DFT results

* AGSe (space group P4$_{2}$/m, #84): r²SCAN E$_{form}$ -0.45 eV atom⁻¹; vs experiment: AgGaSe2 (I-42d): formation enthalpy -239.4 kJ/mol (298 K, EMF)
* Pt$_{2}$HfY (space group P4/mmm, #123): r²SCAN E$_{form}$ -1.20 eV atom⁻¹
* Al3B3Sb4As2 (space group P3m1), -0.8% biaxial strain in the (0001) plane: HSE06 mean atomic volume 21.3 Å3/atom
* Sn$_{8}$GePb$_{7}$ (space group P$\bar{4}$, #81), -0.8% biaxial strain in the (110) plane: WC density of states within about 0.4 eV of the Fermi energy 0.194 states/eV per atom
* C$_{12}$H$_{10}$Cl$_{2}$ZnN$_{2}$O$_{4}$ (space group P$\bar{1}$, #2), -1.5% uniaxial strain along [100]: r2SCAN+D3(BJ) mean atomic volume 10.2 Å3/atom
* Ca2LaIr (space group Cmcm): SevenNet-0 (machine-learned potential) G$_{VRH}$ 12.04 GPa, Young's modulus (Voigt–Reuss–Hill average) 31.79 GPa, ν (Hill average) 0.320, longitudinal sound speed in the polycrystalline material 2.905 km s⁻¹, polycrystalline transverse sound velocity 1.495 km s⁻¹, Debye temperature Θ$_{D}$ from the average sound velocity 157.5 K
* MgNiN (space group P4/mmm): MACE-MPA-0 (machine-learned potential) elastic stiffness c44 28.41 GPa, ν (Hill average) 0.296, longitudinal sound speed in the polycrystalline material 6.542 km s⁻¹, polycrystalline transverse sound velocity 3.521 km s⁻¹, Debye temperature Θ$_{D}$ from the average sound velocity 515.3 K
* ordered Ga$_{0.25}$Al$_{0.75}$Sb$_{0.25}$As$_{0.75}$ (space group P3m1, #156), +2.4% biaxial strain in the (0001) plane, other dimensions held: r²SCAN energy difference ΔE with respect to the unstrained lattice 14.00 meV atom⁻¹, mean in-plane stress (negative in compression) 3.635 GPa
* CuNi$_{4}$Sc (space group F$\bar{4}$3m, #216): r²SCAN calculated energy gap 0.00 eV
* PbCuOS (space group P4/nmm, #129): rev-vdW-DF2 (remark: doubtful: the average over energy may be far from the value at the Fermi level itself, and can even change the other way) density of states within about 0.2 eV of the Fermi energy 0.535 states/eV per atom
* Al3Ga3S6TeSe2 (space group Cm), +3% biaxial strain in the (001) plane, other dimensions held: PBEsol m$_{h}$* (harmonic average over directions) 0.808 m_e, energy difference ΔE with respect to the unstrained lattice 10.36 meV atom⁻¹, mean in-plane stress (negative in compression) 2.398 GPa
* ZnCoTi$_{2}$ (space group P4/mmm, #123): rMS-RPBEl mean atomic volume 14.2 Å3/atom
* Co$_{7}$Fe (space group Pmmm, #47): PBEsol E$_{form}$ 0.03 eV atom⁻¹
* SnSc$_{2}$CdO$_{6}$ (space group R3, #146), -1% uniaxial strain along [0001]: r2SCANh optical absorption threshold at 10 per micron 5.166 eV, reflectivity R(λ = 589 nm) 11.46 %, n(589 nm) 2.024, imaginary refractive index (589 nm) 0.000, n(193 nm) 2.663, imaginary refractive index (193 nm) 0.601
* C4H9NO4Se (space group Pc), -0.8% biaxial strain in the (001) plane: DD-r2SCANH calculated smallest direct gap 7.321 eV
* PbGe$_{4}$S$_{3}$Te$_{2}$ (space group I4mm, #107): r²SCAN E$_{form}$ -0.16 eV atom⁻¹
* AgRbSiCl$_{6}$ (space group P312, #149), at 4 GPa: r²SCAN optical absorption threshold at 10 per micron 5.519 eV, reflectivity R(λ = 589 nm) 8.843 %, n(589 nm) 1.847, imaginary refractive index (589 nm) 0.000, n(193 nm) 2.246, imaginary refractive index (193 nm) 0.307
* NiCo$_{3}$Mn$_{4}$ (space group I4/mmm, #139): PBEsol (remark: without LO-TO splitting) highest Γ-point phonon frequency 310 cm^-1
* Ag$_{3}$P$_{11}$ (space group Cm, #8), +2% biaxial strain in the (100) plane, other dimensions held: PBEsol+D3 calculated smallest direct gap 1.166 eV
* SnBaK₂I₆ (space group R3), pressurized to 1 GPa: HSE06 calculated energy gap 3.62 eV
* Cd$_{3}$CaSe$_{2}$Te$_{2}$ (space group P3m1, #156): PET-MAD-S 1.6+D3(BJ) (machine-learned potential) mean atomic volume 33.2 Å3/atom
* C7H3F2N (space group P21/m): LDA CBM effective mass 2.33 m_e
* V$_{2}$MoBaO$_{8}$ (space group P$\bar{3}$m1, #164): MS2 calculated energy gap 0.00 eV
* Ta$_{6}$HfP$_{4}$ (space group P$\bar{6}$m2, #187): HSE06 (remark: without LO-TO splitting) highest Γ-point phonon frequency 462 cm^-1
* InCuSr$_{2}$O$_{3}$S (space group P4/nmm, #129): M06-SX calculated smallest direct gap 2.368 eV, median optical excitation energy 8.350 eV; vs experiment: band gap 2.29 eV (powder, diffuse reflectance)
* Ir3RuTe8 (space group R-3): MS0 density of states within about 0.4 eV of the Fermi energy 0.614 states/eV per atom
* Cd$_{3}$SbI$_{3}$ (space group Pm, #6): PET-OMat-S (machine-learned potential) B$_{0}$ 11 GPa
* SnMgCs$_{2}$Te$_{4}$ (space group I$\bar{4}$2m, #121): PBEsol elastic stiffness c13 7.67 GPa, elastic stiffness c33 44.90 GPa, elastic stiffness c44 8.20 GPa, ν (Hill average) 0.274, longitudinal sound speed in the polycrystalline material 2.385 km s⁻¹, polycrystalline transverse sound velocity 1.331 km s⁻¹
* XeF2 (space group Fm-3m): rVV10 (remark: doubtful: a missing or small moment may come from starting with too little spin, or none) E$_{form}$ -0.02 eV atom⁻¹; vs experiment: XeF2 (solid, I4/mmm): formation enthalpy -39.2 kcal/mol (298 K)
* Ge$_{2}$TeSe$_{6}$ (space group C2/m, #12): r2SCAN+rVV10 density of states within about 0.2 eV of the Fermi energy 0.141 states/eV per atom
* TiCoSi (space group Pnma): SevenNet-l3i5 (machine-learned potential) mean atomic volume 12.9 Å3/atom
* CuIrRuNb (space group Pmmm, #47): rMGGAC density of states within about 0.2 eV of the Fermi energy 0.894 states/eV per atom, Fermi velocity averaged over the Fermi surface 2.847 10⁵ m/s